DFT results

r2SCAN run on LiSrCrF₆ [P312, trigonal], neutral F self-interstitial (Fᵢ), periodic cell with 27 atoms finished: theoretical maximum gap around the Fermi energy = 1.273 eV, theoretical highest occupied to lowest unoccupied eigenvalue gap = 0.769 eV
optB88-vdW run on MgSiO₃ ilmenite finished: theoretical maximum gap around the Fermi energy = 6.369 eV, theoretical highest occupied to lowest unoccupied eigenvalue gap = 6.369 eV; vs observed: MgSiO3 (enstatite, Pbca): band gap = 8.8 eV (300 K, normal-incidence specular reflectance)
PBEsol run on ordered Ga₀.₂₅Al₀.₇₅P₀.₅As₀.₅ [R3m, rhombohedral], neutral Cu at an interstitial site (Cuᵢ), periodic cell with 32 atoms finished: theoretical maximum gap around the Fermi energy = 0.853 eV, theoretical highest occupied to lowest unoccupied eigenvalue gap = 0.000 eV
r2SCAN run on Cu₂CdSiS₂Te₂ [C2, monoclinic], Bi replacing Te (Bi(Te)), sublattice concentration 1/8 finished: theoretical maximum gap around the Fermi energy = 0.616 eV, theoretical highest occupied to lowest unoccupied eigenvalue gap = 0.000 eV
DD-RSH-CAM run on SrBiO2Cl [P21/m], neutral O vacancy (3-fold site), 30-atom cell finished: theoretical maximum gap around the Fermi energy = 3.429 eV, theoretical highest occupied to lowest unoccupied eigenvalue gap = 3.429 eV; vs observed: undoped SrBiO2Cl (Cmcm): band gap = 3.5 eV (powder)
HSE06 run on c-Zr3N4 [I-43d], Br substituting for N, 1 in 16 finished: theoretical maximum gap around the Fermi energy = 1.913 eV, theoretical highest occupied to lowest unoccupied eigenvalue gap = 0.000 eV; vs observed: undoped Zr3N4 (cubic Th3P4 type, I-43d): band gap = 1.6 eV (direct; spectroscopy combined with theory, soft X-ray spectroscopy)
PBEsol run on Na2ZnSnTe4 [I-4], In substituting for Zn, 1 in 4 finished: theoretical maximum gap around the Fermi energy = 1.000 eV, theoretical highest occupied to lowest unoccupied eigenvalue gap = 0.000 eV
v2-sregTM run on Al₂SiSe [I-42d, tetragonal] finished: theoretical maximum gap around the Fermi energy = 1.298 eV, theoretical highest occupied to lowest unoccupied eigenvalue gap = 1.298 eV
HSE06 run on AlAs [P4₂/mnm, tetragonal], Sb replacing As (Sb(As)), sublattice concentration 1/16 finished: theoretical maximum gap around the Fermi energy = 1.957 eV, theoretical highest occupied to lowest unoccupied eigenvalue gap = 1.957 eV; vs observed: undoped AlAs (F-43m): band gap = 2.23 eV (4 K)
HISS run on SrCaMnSe₃ [Cmcm, orthorhombic] (remark: not the ground state) finished: theoretical maximum gap around the Fermi energy = 3.010 eV, theoretical highest occupied to lowest unoccupied eigenvalue gap = 3.010 eV, maximum local spin moment = 4.484 μB
HSE06 run on wurtzite ZnSe [P63mc], Sb substituting for Se, 1 in 18 finished: theoretical maximum gap around the Fermi energy = 1.347 eV, maximum local spin moment = 0.360 μB; vs observed: undoped ZnSe (wurtzite, P63mc): band gap = 2.8 eV
HSE06 run on CsMnBiCl6 [P312] finished: theoretical maximum gap around the Fermi energy = 4.572 eV, theoretical highest occupied to lowest unoccupied eigenvalue gap = 4.572 eV, maximum local spin moment = 4.591 μB
HISS run on monoclinic ZrO2 [P21/c], Si substituting for O (3-fold site), 1 in 16 finished: theoretical maximum gap around the Fermi energy = 2.815 eV, theoretical highest occupied to lowest unoccupied eigenvalue gap = 2.113 eV; vs observed: undoped ZrO2 (monoclinic, P21/c): band gap = 5.83 eV (direct)
DD-r2SCANH run on Ba₂TlNbO₆ [R-3, rhombohedral], neutral Tl antisite on the Ba site (Tl(Ba)), periodic cell with 30 atoms (remark: doubtful) finished: theoretical maximum gap around the Fermi energy = 1.301 eV
ωB97X run on ordered Rb₂S₀.₅Se₀.₅ [P4/mmm, tetragonal], Cl replacing S (Cl(S)), dopant: Cl, 12.5% (remark: doubtful: the k-mesh, or the interpolation on it, may be too coarse) finished: theoretical maximum gap around the Fermi energy = 3.921 eV
optB88-vdW run on CsRbAgSb [P2₁/m, monoclinic] finished: theoretical maximum gap around the Fermi energy = 1.203 eV, theoretical highest occupied to lowest unoccupied eigenvalue gap = 1.203 eV